Computed values

trigonal NbNi<sub>2</sub>TiZn<sub>2</sub> (space group P-3m1), -1% uniaxial strain along [1-100]
functional: HSE
volume: 13.4 Å³/atom

rhombohedral CsKSe (space group R-3m)
functional: AM05
volume: 44.0 Å³/atom

hexagonal STi<sub>2</sub> (space group P6<sub>3</sub>/mmc)
functional: GGA-PBEsol
volume: 15.5 Å³/atom
measured: STi2 (Pnnm): volume = 14.72 Å³/atom (diffraction)

orthorhombic NiPdV<sub>4</sub> (space group Cmmm)
functional: GGA-PBEsol
volume: 12.7 Å³/atom

FrLuTe2 (space group P63/mmc)
functional: rVV10
volume: 39.5 Å³/atom

rhombohedral AsCs<sub>4</sub>I (space group R-3m)
functional: r²SCAN
volume: 59.0 Å³/atom

orthorhombic C<sub>2</sub>N<sub>2</sub>Nb<sub>3</sub>Ti (space group Pmm2)
functional: r²SCAN
volume: 10.7 Å³/atom

Cd2HgZnTe4 (space group R3m)
functional: GGA-PBEsol
volume: 32.6 Å³/atom

LaRuCuB2 (space group I-4m2)
functional: mBEEF
volume: 14.4 Å³/atom

Ag2Sn (space group Cmcm)
functional: PET-OMAD-S (machine-learned potential)
remark: doubtful: it relaxed to a cell whose proportions differ from the given one's by over 8%
volume: 19.0 Å³/atom

tetragonal AuBi<sub>4</sub>In<sub>3</sub> (space group I-42m)
functional: vdW-DF
volume: 41.5 Å³/atom

tetragonal Pd<sub>3</sub>W (space group I4/mmm)
functional: r2SCAN+SOC
volume: 14.8 Å³/atom

rhombohedral calcium nitride bromide (space group R3m)
functional: PET-OMat-S (machine-learned potential)
volume: 20.9 Å³/atom

rhombohedral CaIO<sub>6</sub>RbSr (space group R3)
functional: PBEsol0
volume: 15.7 Å³/atom

Ti6ZnTe2 (space group P-62m)
functional: GGA-PBEsol
volume: 17.4 Å³/atom

monoclinic lanthanum hafnate (space group C2/m)
functional: MACE-MPA-0 (machine-learned potential)
volume: 18.4 Å³/atom

α-cristobalite aluminum phosphate
functional: r2SCAN+D3(BJ)-ATM
volume: 14.0 Å³/atom
measured: AlPO4 (P3221): volume = 12.88 Å³/atom (298 K, diffraction)

monoclinic Be<sub>2</sub>F<sub>5</sub>Rb (space group C2)
functional: HSE
volume: 15.0 Å³/atom
measured: Be2F5Rb (P1): volume = 14.31 Å³/atom (diffraction)

monoclinic iridium pernitride (space group P2<sub>1</sub>/c), -1.2% biaxial strain in the (010) plane
functional: HISS
volume: 8.7 Å³/atom

tetragonal AlCoCuRu (space group I4/mmm)
functional: GGA-PBEsol
volume: 12.2 Å³/atom

tetragonal manganese mononitride
functional: r²SCAN
volume: 9.2 Å³/atom

orthorhombic Cd<sub>2</sub>STe<sub>2</sub>Zn (space group Imm2)
functional: LDA
volume: 27.7 Å³/atom

rock-salt ZrN (space group Fm-3m), +2.4% uniaxial strain along [001]
functional: GGA-PBEsol
volume: 12.0 Å³/atom
measured: unstrained ZrN (Fm-3m): volume = 11.99 Å³/atom (diffraction)

tetragonal Ta<sub>3</sub>Tl (space group P4/mmm)
functional: PET-OMat-S (machine-learned potential)
volume: 19.3 Å³/atom